Calculated properties

## O₅Sc₂Sr₃Te [P4/mmm]
MACE-MPA-0 (machine-learned potential) results
bulk elastic modulus: 83 GPa

## AlAuHf [F4̄3m]
DFT (PBEsol) results
bulk elastic modulus: 134 GPa

## AlGa₂Ge₂IrSc₃ [Amm2]
r²SCAN+SOC results
near-Fermi-level density of states (DOS, window half-width ≈ 0.2 eV): 0.269 states/eV per atom

## SrPb4Se5 [Immm]
GAM results
direction-averaged hole mass mh (harmonic mean): 0.273 m_0

## La₄Sc [R3̄m], under an applied pressure of 0.5 GPa
PET-MAD-S 1.6 (machine-learned potential) results
volume: 33.3 Å³ per atom

## ordered In₀.₄Ga₀.₂Al₀.₄Sb [R3m]
hybrid DFT (HSE06) results
calculated minimum vertical band gap: 0.618 eV

## As₂CaLaPd₂ [P3̄m1], +3.6% [112̄0] uniaxial strain
DFT (r2SCAN) results
remark: doubtful
E(ε) − E(0): 8.554 meV/atom

## rock-salt TiC [Fm-3m]
DFT (PBEsol) results
remark: doubtful
avg. Fermi velocity vF: 5.608 10⁵ m/s

## CoZnZr [Cmcm]
HISS results
bulk elastic modulus: 158 GPa

## CLaMo₂Si₂ [P4/mmm]
PET-OMAD-S (machine-learned potential) results
lowest optical-branch frequency at the BZ center (negative for an imaginary mode): 112.8 cm^-1

## ordered Cu₂SiTe₂.₅S₀.₅ [Cm]
PET-OMat-S (machine-learned potential) results
S-wave velocity of the polycrystalline material: 2.094 km/s
θD^el: 238.7 K

## Na₆OS₂ [P3̄m1]
DFT (r2SCAN) results
calculated minimum vertical band gap: 2.450 eV

## TiW2 [P-3m1]
DFT (r2SCAN) results
ΔEf: -0.06 eV/atom

## IrO₃Pb₂ [Immm]
DFT (PBEsol) results
remark: without LO-TO splitting
highest-frequency Γ mode without LO–TO splitting: 781 cm^-1

## Nb₄Ta₃ [I4/mmm], (001) biaxial strain, ε = -0.8%
DFT (PBEsol) results
near-Fermi-level density of states (DOS, window half-width ≈ 0.2 eV): 1.455 states/eV per atom
E(ε) − E(0): 1.294 meV/atom
mean in-plane normal stress in the tension-positive convention: -1.722 GPa

## Pb2Sb2O7 [C2/m]
SOGGA results
calculated bandgap: 1.30 eV

## B3 BeS, (110) biaxial strain, ε = -1%
sX-LDA results
calculated minimum vertical band gap: 6.385 eV
E(ε) − E(0): 2.268 meV/atom
mean in-plane normal stress in the tension-positive convention: -2.499 GPa

## GePtSiZr [Pmn2₁]
DFT (PBEsol) results
ΔEf: -0.69 eV/atom

## Ac₂O₃ [P3̄m1]
DFT (r2SCAN) results
volume: 18.3 Å³ per atom
experiment: volume 18.16 Å³/atom (diffraction)

## AgAsSc₂Se₂ [I4̄m2], +3% [100] uniaxial strain
DFT (PBEsol) results
remark: without LO-TO splitting
highest-frequency Γ mode without LO–TO splitting: 272 cm^-1

## Ti4C2GeZn [P-6m2]
BEEF-vdW results
near-Fermi-level density of states (DOS, window half-width ≈ 0.2 eV): 0.511 states/eV per atom

## AgAlGaKS₄ [I4̄]
SevenNet-0 (machine-learned potential) results
highest Γ-point phonon frequency of the simulation cell: 403.8 cm^-1
KAgGa₂S₄–KAgAl₂S₄ mixing energy (I4̄2m endmembers as reference): 1.284 meV/atom

## C₃NRu₄Ti₄ [I4mm]
MACE-MPA-0 (machine-learned potential) results
isotropic shear modulus μ (Hill approximation): 138.2 GPa
E_Hill: 350.8 GPa
elastic stiffness c11: 504.6 GPa
elastic stiffness c12: 111.0 GPa
elastic stiffness c13: 160.8 GPa
elastic stiffness c33: 403.6 GPa

## Al₄NiSi [P4/mmm]
hybrid DFT (HSE06) results
ΔEf: -0.27 eV/atom

## Al₂AsGaP₂ [I4̄m2], +3% [110] uniaxial strain
M08-HX results
calculated minimum vertical band gap: 4.482 eV

## W3SnSe4Te4 [Pmm2], on the lattice of W3VSe4Te4
hybrid DFT (HSE06) results
calculated bandgap: 0.00 eV

## Cd₄Hg₂S₄SeTe [P1], (001) biaxial strain, ε = +3%
Stillinger-Weber (force field) results
volume: 27.8 Å³ per atom

## BeHg₃Te₄ [I4̄2m]
GAM results
volume: 34.8 Å³ per atom

## ordered Mg₀.₅Cd₀.₅S [R3m], (0001) biaxial strain, ε = +0.75%
PBEsol+D3(BJ) results
volume: 23.5 Å³ per atom

## AgAu₂C₆Na₃ [C2/m]
optB86b-vdW results
ΔEf: 0.29 eV/atom

## AlGa₄N₃O₃ [Pmm2]
DFT (r2SCAN) results
mass per unit volume: 4.953 g/cm³
average distance from each atom to its closest neighbor: 1.853 Å
unit-cell edge length a: 3.143 Å
lattice constant b: 9.480 Å
c lattice constant: 4.454 Å
Al–neighbour distance averaged over the 4 closest atoms: 1.900 Å

## Ga₂Ni₃W [P4/mmm]
DFT (PBEsol) results
elastic stiffness c33: 229.2 GPa
elastic stiffness c44: 121.8 GPa
isotropic Poisson ratio (VRH): 0.342
speed of sound (longitudinal, polycrystalline): 5.202 km/s
S-wave velocity of the polycrystalline material: 2.551 km/s
θD^el: 370.7 K